First-principles data

Formula; Space group; Case; measured; Functional; Remark; Result
Bi14O20(SO4); Cm; -; -; HSE06; -; magnetic moment per atom 0.0 μB per atom
MoZn5; Immm; -; -; r2SCAN; -; "modulus of elasticity in shear 68 GPa; Young's modulus of elasticity 174 GPa"
HfO2; Pca21; -; -; G0W0@r²SCAN; -; offset of the lowest direct bandgap above the fundamental bandgap in one-shot GW before excitonic corrections 0.26 eV
(31-2)-oriented monoclinic Th5PSe4 surface; No. 12; -; -; r2SCAN; -; surface energy 0.7 J/m2
Mg2Ir5ZnB2; P4/mbm; -; -; r2SCAN; -; atomic volume 13 A^3/atom
(301)-oriented tetragonal intermetallic Co4Ni5 surface; No. 139; -; -; r2SCAN; on (301), next to Co; "kinetic barrier to dissociation of surface-bound H2O with the r2SCAN meta-GGA 0.94 eV; r2SCAN H2O(g) dissociative chemisorption barrier 0.46 eV; r2SCAN transition-state energy for H2O dissociation 0.459 eV"
tetragonal In2SbSe; No. 123; face: (0 0 1); -; r²SCAN+rVV10; -; "minimum surface energy among terminations of the (001) plane 0.50 J/m2; Φ_(001) (most stable termination) 4.38 eV"
Ti4NiAg; P4/mmm; -; -; PBEsol; -; enthalpy of formation -0.2 eV per atom
hexagonal Ti24Al8C16O; No. 187; no spin; -; r2SCAN; -; calculated band gap Eg 0.0 eV
CaB2C2; I4/mcm; (001) surface; -; r²SCAN+rVV10; -; WF 1.7 eV
(11-20)-oriented WC-type VN surface; -; -; -; PBEsol; -; surface energy 3.7 J/m2
orthorhombic silver selenide Ag2Se; No. 19; no spin; Ag2Se (P212121): volume 19.80 Å³/atom (diffraction); r²SCAN+rVV10; -; atomic volume 20 A^3/atom